monoclinic SiSn in P2/c
functional: DFT (PBEsol)
density of states within about 0.2 eV of the Fermi energy: 0.452 states/eV per atom
Fermi-surface average of vF: 9.341 10⁵ m/s

Sn4SiGe3 in P3m1, +3% biaxial strain in the (0001) plane
functional: DFT (PBEsol)
a-axis lattice constant: 4.414 Å
cell length c: 13.93 Å
theoretical density: 5.091 g/cm3
mean distance to the closest neighbouring atom: 2.593 Å
shortest Ge–neighbor distance in the first coordination shell: 2.466 Å
maximum first-shell Ge–neighbour separation r_max: 2.681 Å

trigonal ZrSe2 in P-3m1
functional: optB88-vdW
elastic modulus C33: 37.15 GPa
elastic modulus C44: 10.20 GPa
polycrystalline Poisson's ratio ν (Hill average): 0.227

hexagonal Sn3C2Ge in P63mc
functional: rev-vdW-DF2
V/N: 20.1 Å3/atom

Li3Sb in Fm-3m, +2.4% biaxial strain in the (111) plane, other dimensions held
functional: B3LYP
computed band gap Eg: 1.58 eV
experimental value: unstrained Li3Sb (β, Fm-3m): band gap = 1.25 eV

orthorhombic CoNiSi2 in Pmc21, (010) biaxial strain, ε = +3%
functional: GFN1-xTB (tight binding)
elastic strain energy: 14.42 meV per atom
average in-plane stress (tensile positive): 5.174 GPa

orthorhombic SnSiO4 in Cmmm, (100) biaxial strain, ε = -3%
functional: DFT (PBEsol)
maximum first-shell O–neighbour separation r_max: 2.219 Å
εzz (z normal to the (100) plane): 1.482 %

monoclinic GaAl2BN4 in Pm, under an applied pressure of 12 GPa
functional: PET-OMat-S (machine-learned potential)
V/N: 9.2 Å3/atom

monoclinic YScInN3 in C2/m
functional: MS2
electron effective mass m*: 0.40 m_0

orthorhombic BaSrTi2O6 in Amm2, (001) biaxial strain, ε = -3%
functional: PET-MAD-S 1.6 (machine-learned potential)
elastic strain energy: 16.50 meV per atom
average in-plane stress (tensile positive): -5.370 GPa

Sn2GeSi5 in Cm, +2% uniaxial strain along [100]
functional: DFT (PBE)
elastic strain energy: 3.073 meV per atom
σ (uniaxial, tension positive): 1.960 GPa

Hf3SiO8 in Immm, +1.6% uniaxial strain along [010], other dimensions held
functional: DFT (PBEsol)
computed band gap Eg: 2.76 eV

cubic FePtPd2 in Fm-3m, under an applied pressure of 8 GPa
functional: DFT (PBEsol)
a-axis lattice constant: 6.048 Å
theoretical density: 13.92 g/cm3
mean distance to the closest neighbouring atom: 2.619 Å
shortest Fe–neighbor distance in the first coordination shell: 2.619 Å
maximum first-shell Fe–neighbour separation r_max: 2.619 Å
volumetric strain: -3.486 %

L12 PdCu3
functional: DFT (PBEsol)
V/N: 12.2 Å3/atom
experimental value: volume = 12.56 Å³/atom (diffraction)

tetragonal CSi9 in I-4m2
functional: DFT (PBEsol)
remark: doubtful
density of states within about 0.2 eV of the Fermi energy: 0.050 states/eV per atom

siderite (FeCO3) in R-3c
functional: DFT (PBE)
remark: not the ground state
maximum spin magnetic moment on a single atom: 3.568 Bohr magnetons
experimental value: ordered moment = 5 μB (calcite type, for Fe, neutron diffraction)